DFT results

HSE12s gives the (010) LaSeO3F surface in P21/m, #11 (7.4 Å thick) (remark: doubtful: the cells may differ in a second way, such as a distortion that only some of them made, so their differences needn't come from the stated change) a theoretical bandgap energy of 6.02 eV.

evGW0@PBEsol predicts that rock salt potassium bromide in Fm-3m, #225 has a theoretical bandgap energy of 7.01 eV. As measured, it has a band gap of 7.5 eV (rock-salt, approximate).

HSE06 predicts that the (010) surface plane of vanadium nickel germanide (VNi2Ge) in P21/m, #11 (7.6 Å thick) has a theoretical bandgap energy of 0.00 eV.

mBEEF predicts that the (110) surface of Ti2Pd2AlSb in I-42d (4.3 Å film) has a theoretical bandgap energy of 0.00 eV.

r2SCAN predicts that ordered Cs0.25Rb0.75F2 in Immm, #71 has a theoretical bandgap energy of 0.00 eV.

r2SCAN predicts that niobium vanadium boride (Nb3VB4) in Pc, #7 has a theoretical bandgap energy of 0.00 eV.

LDA predicts that the (0001) surface plane of NbAu4 intermetallic in R-3m, #166 (11.9 Å thick) has a theoretical bandgap energy of 0.00 eV.

r2SCAN+D3(BJ) gives lanthanum silver antimonide (LaAgSb2) in P4/nmm, #129 a theoretical bandgap energy of 0.00 eV. In experiments on it, the band gap is 0 eV (a metal, no gap).

r2SCAN predicts that the (001) surface plane of Pd6Au5In intermetallic in Immm, #71 (18.7 Å thick) has a theoretical bandgap energy of 0.00 eV.

HSE03 gives CoPtZn2 intermetallic in Fm-3m, #225 a theoretical bandgap energy of 0.00 eV.

r2SCAN+rVV10 predicts that the (001) surface plane of CaMg4Pd2 intermetallic in P42/mnm, #136 (6.6 Å thick) has a theoretical bandgap energy of 0.00 eV.

HISS predicts that BaPtPdAl2 in Cmme has a theoretical bandgap energy of 0.00 eV.

HSE06 predicts that the (100) surface plane of Ti4Co intermetallic in I4/m, #87 (10.5 Å thick) has a theoretical bandgap energy of 0.00 eV.

r2SCAN gives RuNiSi in Pnma a theoretical bandgap energy of 0.00 eV.

r2SCAN predicts that a slab model of the (101) surface of AgEuSeF (thickness ≈ 11 Å, Te substituted for the outermost Se) has a theoretical bandgap energy of 0.00 eV.

HSE06 gives Hf4ZnGa intermetallic in P4/mcc, #124 a theoretical bandgap energy of 0.00 eV.

r2SCAN gives the (10-11) omega-phase titanium surface (20.5 Å thick) a theoretical bandgap energy of 0.00 eV. Measurements on bulk Ti (hexagonal) find a band gap of 0 eV (a metal, no gap).

LDA predicts that the (100) surface plane of BaMgZnGa2 intermetallic in I-4m2, #119 (9.1 Å thick) has a theoretical bandgap energy of 0.00 eV.

HSE06 gives the (110) surface of Ra2CaSeO6 in Fm-3m (5.9 Å film) a theoretical bandgap energy of 2.87 eV.

PBEsol gives the (100) surface of Zr2PtSi2Ge in Pmn21 (8.1 Å film) a theoretical bandgap energy of 0.00 eV.

HSE03 gives the (001) surface plane of ScZr2Fe intermetallic in Pnma, #62 (8.5 Å thick) a theoretical bandgap energy of 0.00 eV.

PBEsol predicts that BaMnAlIn2 intermetallic in P4/mmm, #123 has a theoretical bandgap energy of 0.00 eV.

HISS gives the (001) surface plane of Sc6MnGa5 intermetallic in Immm, #71 (6.9 Å thick) a theoretical bandgap energy of 0.00 eV.

HSE12 predicts that rock-salt GaN in Fm-3m has a theoretical bandgap energy of 2.28 eV. When GaN (P63mc) is measured, the band gap is 3.34 eV.